First-principles data

Crystal & Space group & Theory & Remark & Result & measured \\
\hline
Ba$_{3}$CaNb$_{2}$O$_{9}$ (barium calcium niobate) & P-3m1 & HSE06 hybrid DFT & - & calculated minimum direct energy gap 4.43 eV; calculated SOC-corrected band gap 4.29 eV & - \\
LaPdSb & F-43m & HSE06 hybrid DFT & - & calculated minimum direct energy gap 1.35 eV; calculated SOC-corrected band gap 0.49 eV; calculated min. direct gap (incl. SOC) 1.12 eV & - \\
Cu$_{2}$O(SeO$_{3}$) (copper oxyselenite) & P2$_{1}$3 & HSE06 hybrid DFT & - & calculated minimum direct energy gap 3.64 eV & optical gap 2.5 eV (roughly, the onset of charge-transfer excitations, at 15 K, by spectroscopic ellipsometry, on a single crystal) \\
SrCa2FeH8 & P-3m1 & r2SCAN meta-GGA & - & calculated minimum direct energy gap 2.38 eV & - \\
K$_{2}$ScUTe$_{4}$ & P2/m & HSE06 hybrid DFT & - & calculated minimum direct energy gap 1.08 eV & - \\
C$_{6}$H$_{6}$BrNO & P2$_{1}$/c & r2SCAN+rVV10 & - & calculated minimum direct energy gap 3.34 eV & - \\
KAgBiCl5 & C2/c & HSE06 hybrid DFT & - & calculated minimum direct energy gap 3.92 eV; calculated SOC-corrected band gap 2.96 eV; calculated min. direct gap (incl. SOC) 2.99 eV & - \\
Cd3ZnCl8 & R-3m & HSE06 hybrid DFT & - & calculated minimum direct energy gap 5.05 eV; calculated SOC-corrected band gap 5.03 eV & - \\
ordered Rb$_{0.6}$Na$_{0.4}$I$_{0.6}$Cl$_{0.4}$ & I4/mmm & HSE06 hybrid DFT & - & calculated minimum direct energy gap 4.74 eV; calculated SOC-corrected band gap 4.41 eV; calculated min. direct gap (incl. SOC) 4.41 eV & - \\
RbKPdCl$_{4}$ & Pmmm & HSE06 hybrid DFT & - & calculated minimum direct energy gap 3.16 eV; calculated SOC-corrected band gap 3.11 eV & - \\
NaBaTbWO$_{6}$ & F-43m & HSE06 hybrid DFT & 4f levels left out & calculated minimum direct energy gap 3.94 eV; calculated SOC-corrected band gap 3.87 eV; calculated min. direct gap (incl. SOC) 3.88 eV & - \\
scheelite-type KOsO$_{4}$ & - & HSE06 hybrid DFT & - & calculated minimum direct energy gap 1.95 eV & - \\
Ba3In2P4 & C2/c & HSE06 hybrid DFT & - & calculated minimum direct energy gap 1.82 eV; calculated SOC-corrected band gap 1.82 eV & - \\
Na$_{2}$Fe$_{3}$Cl$_{8}$ & R-3 & HSE06 hybrid DFT & - & calculated minimum direct energy gap 3.94 eV & - \\
PuO$_{2}$(SeO$_{3}$) & P2$_{1}$/m & HSE06 hybrid DFT & - & calculated minimum direct energy gap 3.02 eV & - \\
FrK2Ga9 & I-4m2 & r2SCAN meta-GGA & - & calculated minimum direct energy gap 0.45 eV; calculated SOC-corrected band gap 0.25 eV; calculated min. direct gap (incl. SOC) 0.44 eV & - \\
Cs2Ce2TiS6 & C2/m & HSE06 hybrid DFT & - & calculated minimum direct energy gap 2.12 eV & - \\
Cs$_{2}$NpO$_{2}$S$_{2}$ & C2/m & r2SCAN+rVV10 & - & calculated minimum direct energy gap 1.25 eV; calculated SOC-corrected band gap 0.88 eV & - \\
Fr3RbS2 & P-4m2 & HSE06 hybrid DFT & - & calculated minimum direct energy gap 2.39 eV; calculated SOC-corrected band gap 2.22 eV; calculated min. direct gap (incl. SOC) 2.29 eV & - \\
Li$_{3}$BaMnN$_{3}$ & R-3 & r2SCAN meta-GGA & - & calculated minimum direct energy gap 1.12 eV & - \\
CaMnO(BO$_{3}$) & Pnma & r2SCAN+U & - & calculated minimum direct energy gap 2.02 eV & - \\
LiMo$_{2}$O$_{5}$(AsO$_{4}$) & Pmmn & HSE06 hybrid DFT & - & calculated minimum direct energy gap 4.27 eV; calculated SOC-corrected band gap 4.26 eV & - \\
Ca$_{6}$PoSe$_{5}$ & C2/m & HSE06 hybrid DFT & - & calculated minimum direct energy gap 3.15 eV; calculated SOC-corrected band gap 2.21 eV; calculated min. direct gap (incl. SOC) 2.71 eV & - \\
C$_{6}$H$_{14}$N$_{8}$NiO$_{2}$ & P2$_{1}$/c & r2SCAN+rVV10 & - & calculated minimum direct energy gap 1.55 eV & - \\
Cs$_{2}$PoBr$_{4}$Cl$_{2}$ & I4/mmm & HSE06 hybrid DFT & - & calculated minimum direct energy gap 3.65 eV; calculated SOC-corrected band gap 2.42 eV; calculated min. direct gap (incl. SOC) 2.78 eV & - \\
K$_{2}$LiOCl & P4/mmm & HSE06 hybrid DFT & - & calculated minimum direct energy gap 3.96 eV; calculated SOC-corrected band gap 3.66 eV & - \\
AuNpO$_{5}$ & C2/m & HSE06 hybrid DFT & - & calculated minimum direct energy gap 2.22 eV; calculated SOC-corrected band gap 1.64 eV; calculated min. direct gap (incl. SOC) 1.81 eV & - \\
BaCaZr2O6 & Cmmm & HSE06 hybrid DFT & - & calculated minimum direct energy gap 4.89 eV; calculated SOC-corrected band gap 4.65 eV & - \\
C$_{18}$H$_{12}$O$_{6}$Si & P-1 & HSE06 hybrid DFT & - & calculated minimum direct energy gap 3.99 eV; calculated SOC-corrected band gap 3.99 eV & - \\
RbRuS$_{2}$ & C2/c & HSE06 hybrid DFT & - & calculated minimum direct energy gap 1.14 eV & - \\
Sr2AlOsO6 & Fm-3m & HSE06 hybrid DFT & - & calculated minimum direct energy gap 2.16 eV & - \\
HgAlIO$_{6}$ & P-31c & HSE06 hybrid DFT & - & calculated minimum direct energy gap 2.65 eV; calculated SOC-corrected band gap 2.52 eV; calculated min. direct gap (incl. SOC) 2.59 eV & - \\